First-principles data

3R-ZrCl$_2$
functional: PBE+D3(BJ)
lattice constant a: 3.368 Å
lattice constant c: 19.15 Å
density: 4.293 g/cm³
mean distance to the nearest neighbour: 2.587 Å
mean spacing of the layers: 6.384 Å
observed: a = 3.38 Å (3-layer polytype)

TaW (100) (Cmmm), 6.4 Å film
functional: PBE
work function: 4.0 eV

HfSnO$_4$ (I4$_1$/amd), point defect Sb$_\text{Hf}$, 1 in 4
functional: PBE
remark: doubtful
net spin moment of the cell: 0.109 μB
largest spin moment on one atom: 0.017 μB

CaCdI$_4$ (P2/m), 2D form, 2 layers
functional: PBE+D3(BJ)
mean electron effective mass: 0.45 m_e

Mo$_2$Se$_3$Te (P3m1), point defect Se$_\text{Te}$ (q = 0), 24-atom cell
functional: HSE06@PBE
theoretical widest gap near the Fermi level: 1.192 eV
theoretical gap between filled and empty levels: 1.192 eV
observed: Mo2Se3Te (alloy, P63/mmc): optical gap 1.42 eV (1 layer, photoluminescence peak)

1T-Nb$_2$CS$_2$
functional: PET-OMat-S (machine-learned potential)
remark: doubtful: it includes the strain energy of another functional's geometry
formation energy: -0.9 eV/atom

HfO2 (Pca21), (010) surface, 10.0 Å film
functional: revPBE
theoretical smallest direct gap: 3.678 eV
observed: bulk HfO2 (monoclinic, P21/c): smallest direct gap 5.61 eV (powder, 300 K, diffuse reflectance)

Sr$_2$S$_3$ (I4$_1$md)
functional: PET-OMat-S+D3(BJ) (machine-learned potential)
volume: 24 Å³/atom

Ga$_8$Te$_3$Se$_3$S$_2$ (Pm)
functional: HSE06@PBE
theoretical widest gap near the Fermi level: 1.131 eV
theoretical gap between filled and empty levels: 1.131 eV

CSi3 (P3m1), (11-20) surface, 6.8 Å film
functional: PBEsol
electron affinity: 4.6 eV

alpha-YAl$_3$ (0001), 4.6 Å film
functional: PBE
density of states within about 0.2 eV of the Fermi level: 0.374 states/eV per atom

KLuF4 (R-3m)
functional: PET-MAD-S 1.6 (machine-learned potential)
volume: 15 Å³/atom

SnSiO$_4$ (C222$_1$), point defect Va$_\text{O}$ (q = 0) (site 2 of 2), 24-atom cell, from the pure elements
functional: SevenNet-l3i5+D3(BJ) (machine-learned potential)
formation energy: 3.8 eV

MgY$_2$GeSb (Pmc2$_1$)
functional: r2SCAN+rVV10
remark: doubtful: it includes the strain energy of another functional's geometry
energy of mixing from MgY2Ge2 and MgY2Sb2 in the P4/mbm structure: 70.03 meV/atom

In$_4$PAs$_2$Sb (Pm)
functional: PBE
formation energy: -0.2 eV/atom

Mg$_5$S$_4$Te (I$\bar{4}$m2)
functional: PBEsol
lattice constant a: 4.134 Å
lattice constant c: 28.56 Å
density: 2.567 g/cm³
mean distance to the nearest neighbour: 2.490 Å
shortest distance between two atoms: 2.459 Å